At the r²SCAN+SOC level, IrF3 in R-3c (remark: doubtful: it includes the strain energy of another functional's geometry) shows an E_form of -1.6 eV/atom. Experimentally, it has a formation enthalpy of -1013 kJ/mol for Ir2F6 (0 K).

At the DD-r²SCANH level, FeCl3 in P1 shows a theoretical widest gap in the density of states around EF of 3.999 eV, a theoretical electronic gap between occupied and empty levels of 3.999 eV and a highest spin moment of any atom of 4.040 μB. Measurements on FeCl3 (R-3) find an ordered moment of 4.3 μB (for Fe, 4.2 K, neutron diffraction).

At the r²SCAN level, a (010)-oriented surface of SrH₂PbO₂Br₂ in Cm, No. 8 (8.1 Å film) shows an ionization potential (IP) of 5.9 eV.

According to TASK, AgAsO₃ in C2/m, No. 12 has a me* of 0.32 m₀.

According to GGA-PBEsol, Sc₂GeS in R-3m, No. 166 has an atomic volume of 19 Å³/atom.

At the GGA-PBEsol level, Cd substituting for Nb in C15 NbCo2 in Fd-3m (1 in 8) (remark: doubtful: the cells may be in different spin or electronic states, so their differences needn't come from the stated change) shows a ΔE_sub of 1.0 eV.

According to GGA-PBEsol, InAl₄As₃Sb₂ in C2, No. 5 (remark: doubtful) has a me* of 0.08 m₀.

At the r²SCAN+rVV10 level, the point defect Hᵢ⁰ in Co₈Pt in I4/mmm, No. 139 (27-atom cell) shows a D(E) averaged from about 0.4 eV below to about 0.4 eV above EF of 0.784 states/eV per atom, a spin polarisation of the electronic states near the Fermi level of -68.85 %, a total spin magnetic moment of the cell of 46.24 μB and a highest spin moment of any atom of 2.006 μB.

According to r²SCAN+rVV10, the point defect V_{Co}⁰ in NbIrCo₄ in F-43m, No. 216 (24-atom cell) has a D(E) averaged from about 0.4 eV below to about 0.4 eV above EF of 0.919 states/eV per atom, a spin polarisation of the electronic states near the Fermi level of -50.88 %, a total spin magnetic moment of the cell of 27.05 μB and a highest spin moment of any atom of 1.924 μB.

According to PET-OMat-S (machine-learned potential), the point defect Vac_{Ni}⁰ in VNi in P4/nmm, No. 129 (32-atom cell, Ni-rich) has a ΔEf of 1.7 eV.

At the BEEF-vdW level, a neutral V vacancy in VCuZn6 in P4/mmm (32-atom cell, from the pure elements) (remark: doubtful: it includes the strain energy of another functional's geometry) shows a ΔEf of -0.2 eV.

At the rVV10 level, a 2D sheet of In₇GaSe₅S₃ in Pm, No. 6 (2 layers) shows a reciprocal of the direction-averaged inverse hole effective mass of 2.325 m₀.